| compound | symmetry | system | method | remark | average volume per atom [Å³ per atom] | experimental value |
|---|---|---|---|---|---|---|
| Sr2CuF6 | Cmce, No. 64 | - | DFT-PBEsol | - | 14.8 | volume = 14.88 Å³/atom (diffraction) |
| In8Ge3 | C2/m, No. 12 | - | DFT (r2SCAN) | - | 24.3 | - |
| Ga2TeS | P-3m1 | -0.8% uniaxial strain along [1-100] | BEEF-vdW | - | 28.5 | - |
| TaMo6 | I4/mmm, No. 139 | - | hybrid DFT (HSE06) | - | 15.7 | - |
| NbNO2F6 | C2/m | - | SevenNet-l3i5+D3(BJ) (machine-learned potential) | doubtful: it relaxed to a cell whose proportions differ from the given one's by over 8% | 15.3 | - |
| Ge2N2O | Cmc21, No. 36 | -0.75% [100] uniaxial strain | DFT (r2SCAN) | - | 13.8 | unstrained Ge2N2O (Cmc21): volume = 13.68 Å³/atom (diffraction) |
| Co2B | I4/mcm, No. 140 | +0.5% [110] uniaxial strain | hybrid DFT (HSE06) | doubtful | 8.7 | unstrained Co2B (I4/mcm): volume = 8.85 Å³/atom (diffraction) |
| NbW3Se6Te2 | P-6m2, No. 187 | +1.6% [1-100] uniaxial strain | r²SCAN+D3(BJ) | - | 22.1 | - |
| ordered Ga0.6Al0.4As | I-4m2, No. 119 | under biaxial strain of +1% in the (001) plane | DFT-PBEsol | - | 23.0 | - |
| Ba2PdGa3 | Fmmm, No. 69 | - | PET-OMat-S (machine-learned potential) | - | 29.0 | - |
| Ti5WMn4 | P4/mmm, No. 123 | - | DFT (r2SCAN) | - | 13.6 | - |
| La2Cr3Si | P63/mmc, No. 194 | - | MACE-MPA-0 (machine-learned potential) | - | 19.3 | - |